Computed values

## BiIn3S6 (#11)
HSE06 hybrid DFT results
theoretical E_gap: 2.34 eV

## Hf12TiN7 (#148)
DFT (PBEsol) results
magnetization M: 0.00 μ_B/atom

## La4Sb3 (I-43d)
r2SCAN meta-GGA results
mean atomic volume: 32.8 Å³/atom
lab value: volume = 32.08 Å³/atom (diffraction)

## Ba2CaO3 (#164)
rev-vdW-DF2 results
magnetization M: 0.00 μ_B/atom

## Li24RhNb7O32 (#8)
r2SCAN meta-GGA results
mean atomic volume: 9.2 Å³/atom

## CsTl3Bi2 (C2/m)
r2SCAN+rVV10 results
bulk elastic modulus: 25 GPa

## NaInCl4 (sodium tetrachloroindate) (#60)
r2SCAN+rVV10 results
mean atomic volume: 25.3 Å³/atom

## Mn2Fe3Ga3 (#8)
a learned potential, on slabs that it relaxed and DFT didn't results
⟨γ⟩_Wulff (MLIP-relaxed slabs, not DFT-relaxed): 1.69 J m⁻²
area fraction of the dominant facet family in the Wulff shape (MLIP-relaxed slabs, no DFT relaxation): 35 %
equilibrium morphology flatness from MLFF-optimised slabs without DFT re-optimisation: 1.03
elongation of the Wulff construction from slabs optimized with a machine learning interatomic potential but not with DFT: 1.08
Wulff particle sphericity Ψ (surface slabs relaxed by a machine-learning force field, not DFT): 0.93

## Sr6Sn2O (#14)
HSE06 hybrid DFT results
theoretical E_gap: 0.45 eV

## ZrTaC2(10-14) (#166), slab: large
r2SCAN meta-GGA results
CO adsorption energy using the regularized-restored SCAN (r²SCAN) functional: -0.77 eV

## ordered CsSmGe0.875Si0.125Se4 (#1)
HSEsol results
heat of formation: -1.35 eV atom⁻¹

## CaP2O6 (calcium metaphosphate) (#14)
r2SCAN meta-GGA results
heat of formation: -2.72 eV atom⁻¹
lab value: CaP2O6 (amorphous): formation enthalpy = -587 kcal/mol (298 K)

## V2O5 (divanadium pentoxide) (#12)
r2SCAN+rVV10 results
theoretical lowest direct bandgap: 2.07 eV
lab value: V2O5 (Pmmn): smallest direct gap = 2.3 eV (powder, diffuse reflectance)

## Zr3V(P2O7)4(100) (#1)
r2SCAN meta-GGA results
γ_surf: 0.85 J m⁻²

## YCr2Al20 (Fd-3m)
r2SCAN meta-GGA results
density ρ: 3.29 g/cm3
energy relative to the most stable decomposition products: 10 meV atom⁻¹
atomisation energy per atom: 3.75 eV atom⁻¹
density of states at the Fermi level: 0.42 per eV per atom

## Lu12FeTa3O28 (#5)
r2SCAN meta-GGA results
mean atomic volume: 12.5 Å³/atom

## LaNi3Ge2 (#194)
r2SCAN meta-GGA results
modulus of elasticity in shear: 39 GPa
E: 107 GPa

## Ca2YW2O8(AsO4) (#88)
r2SCAN+rVV10 results
bulk elastic modulus: 117 GPa

## Ni6InSi (#123)
r2SCAN meta-GGA results
remark: the magnetic order is undecided
largest atomic magnetic moment: 0.45 μ_B
μ_0M: 0.00 T
absolute value of the spin polarization at E_F: 0.00 %
ferromagnetic stabilization energy relative to the lowest competing magnetic order: -1 meV per magnetic atom

## wurtzite-stannite Cu2CdSiS4
r2SCAN+rVV10 results
formation energy E_f of the most favorable swap defect between two different elements: 0.43 eV

## Bi(SO4)F3 (#19)
HSE06+D3 results
mean atomic volume: 14.4 Å³/atom

## NdFeO3 (Pnma), (121) surface
r2SCAN meta-GGA results
remark: 4f levels left out
ionization potential: 5.25 eV

## Pd2AgBi (Fm-3m)
r2SCAN meta-GGA results
modulus of elasticity in shear: 24 GPa
E: 68 GPa

## Hf5ZrN5 (#12), Co interstitial (Co_i)
r2SCAN meta-GGA results
Co–host binding energy for a single guest atom: -1.82 eV
lattice volume expansion due to a single cobalt interstitial: 11.1 Å³
change in total magnetization of the cell upon insertion of one Co atom: 0.00 μ_B